Calculated properties

PET-OMAD-S (machine-learned potential) predicts that SrAg2Te2 (space group I4/mmm) has a volume of 26.6 Å³ per atom.
DFT (LDA) predicts that TiSnTe4 (space group I-4) has a volume of 33.0 Å³ per atom.
optB86b-vdW+U gives BaAuGe (space group P-6m2) a volume of 27.9 Å³ per atom.
DFT (r2SCAN) gives PbGe2 (space group Cm) a volume of 28.6 Å³ per atom.
PET-OMAD-S (machine-learned potential) gives GaAlAsSb (space group Pmm2) a volume of 25.7 Å³ per atom.
AM05 gives MgCuSi (space group P4/nmm) a volume of 15.7 Å³ per atom.
PET-OMat-S (machine-learned potential) predicts that WCoCu (space group Imm2) has a volume of 12.7 Å³ per atom.
vdW-DF2 gives indium monosulfide (InS) (space group Pnnm) (ε_biax = -0.5% in the (001) plane) a volume of 28.0 Å³ per atom. Experiment gives unstrained InS (Pnnm) a volume of 23.29 Å³/atom (diffraction).
hybrid DFT (HSE06) predicts that Sc4In3N7 (space group R3m) has a volume of 11.8 Å³ per atom.
DFT-PBEsol gives In2GaAsBi2 (space group Cm) a volume of 25.6 Å³ per atom.
r2SCAN+SOC predicts that rock-salt lead telluride (space group Fm-3m) (uniaxial [110] strain of +2.25%) has a volume of 35.0 Å³ per atom. In the lab, unstrained PbTe (Fm-3m) shows a volume of 33.60 Å³/atom (diffraction).
DFT-PBEsol gives CuBS2 (space group I-42d) (+2% biaxial strain in the (110) plane) a volume of 14.2 Å³ per atom.
PET-MAD-S 1.6 (machine-learned potential) predicts that KCdF2Br (space group P4/mmm) has a volume of 21.8 Å³ per atom.
GFN1-xTB (tight binding) gives titanium diselenide (TiSe2) (space group R3m) (remark: doubtful: it relaxed to a cell whose proportions differ from the given one's by over 8%) a volume of 19.2 Å³ per atom. When TiSe2 (P-3m1) is measured, the volume is 21.80 Å³/atom (diffraction).
PET-OMat-S (machine-learned potential) predicts that Sn4Ge7C (space group P3m1) has a volume of 25.9 Å³ per atom.
DFT (r2SCAN) gives nickel disulfide (NiS2) (space group Pnnm) a volume of 14.9 Å³ per atom. Experiment gives NiS2 (Pa-3) a volume of 15.33 Å³/atom (diffraction).
PET-MAD-S 1.6 (machine-learned potential) predicts that Cu2HgPbSSe3 (space group Cm) has a volume of 24.7 Å³ per atom.
hybrid DFT (HSE06) gives Ba2Ga3Si (space group P-6m2) a volume of 28.0 Å³ per atom.
r2SCAN+D3(BJ)-ATM predicts that Ga7P2As5 (space group R3m) has a volume of 21.8 Å³ per atom.
DFT-PBEsol gives In5Zn (space group Cmmm) a volume of 23.8 Å³ per atom.
DFT (LDA) gives LiAgTeBr6 (space group R3) a volume of 25.1 Å³ per atom.
r2SCAN+SOC gives YScPd2Ga2 (space group P-3m1) a volume of 18.6 Å³ per atom.
MACE-MPA-0 (machine-learned potential) gives Cu2ZnHfSe4 (space group I-42m) a volume of 23.7 Å³ per atom.
PET-OMAD-S+D3(BJ) (machine-learned potential) predicts that boron tribromide (BBr3) (space group P63/m) has a volume of 27.5 Å³ per atom. In experiments on it, the volume is 30.65 Å³/atom (diffraction).